DFT results

With AM05, we obtain for tetragonal LiLa$_2$AuO$_2$Se$_2$ [P$\bar{4}$m2] (remark: doubtful) a mean electronic relative permittivity of 7.911 and a long-wavelength refractive index (mean over directions) of 2.813.

With PBEsol, we obtain for trigonal KCu$_3$O$_2$ [P$\bar{3}$m1] an elastic constant C13 of 9.31 GPa, an elastic constant C33 of 19.67 GPa, an elastic constant C44 of 4.20 GPa, a Poisson's ratio (Hill average) of 0.355, a longitudinal speed of sound in a polycrystal of 2.672 km/s and a transverse speed of sound in a polycrystal of 1.268 km/s.

With r²SCAN+rVV10, we obtain for orthorhombic NbReMo$_2$Se$_8$ [Pmm2] ((010) plane strained biaxially by +1.5%) a lattice constant a of 3.420 Å, a lattice constant b of 12.65 Å, a lattice constant c of 5.876 Å, a density of 7.202 g/cm³, a mean distance to the nearest neighbour of 2.537 Å and a shortest distance from Nb to its first shell of neighbours of 2.578 Å.

With LAK, we obtain for tetragonal lanthanum orthotantalate (LaTaO$_4$) [P4/nbm] a calculated smallest direct gap of 5.152 eV.

With PBEsol, we obtain for monoclinic ordered In$_{0.5}$Al$_{0.5}$P$_{0.25}$Sb$_{0.25}$As$_{0.5}$ [Pm] (remark: without LO-TO splitting) a highest zone-center phonon of 383 cm-1.

With MGGAC, we obtain for cubic copper(I) arsenide (Cu$_3$As) [Pm$\bar{3}$m] a calculated smallest direct gap of 1.008 eV.

Calculations on hexagonal dilithium peroxide ((11$\bar{2}$0) plane strained biaxially by +2%) with PBEsol yield an energy relative to the unstrained cell of 3.242 meV/atom and a mean in-plane stress, positive in tension of 3.100 GPa.

Calculations on tetragonal Ta$_3$Tl [P4/mmm] (at 4.5 gigapascals) with GW (G0W0@PBEsol) yield a density of states within about 0.2 eV of the Fermi level of 0.489 states/eV per atom and a mean Fermi velocity of 3.944 10⁵ m/s.

With mBJ, we obtain for K2CaPbO4 [P2/m] (remark: doubtful: the k-points may have missed a band edge, or a crossing of bands) a calculated band gap of 2.77 eV.

Experiment gives unstrained Ag (Fm-3m) a volume of 17.05 Å³/atom (293 K, diffraction). With SCAN, we obtain for cubic metallic silver (Ag) [Fm$\bar{3}$m] (under uniaxial strain of +0.8% in the [111] direction) a volume of 17.0 Å³/atom.

In experiments on unstrained ScSe (Fm-3m), the volume is 20.09 Å³/atom (diffraction). With PBEsol, we obtain for rock-salt scandium monoselenide ((001) plane strained biaxially by -1%) a volume of 19.3 Å³/atom.

Calculations on LaCuO2 [P63/mmc] with PBEsol+D3(BJ) (remark: doubtful) yield a hole mass (harmonic mean over directions) of 2.493 m_e.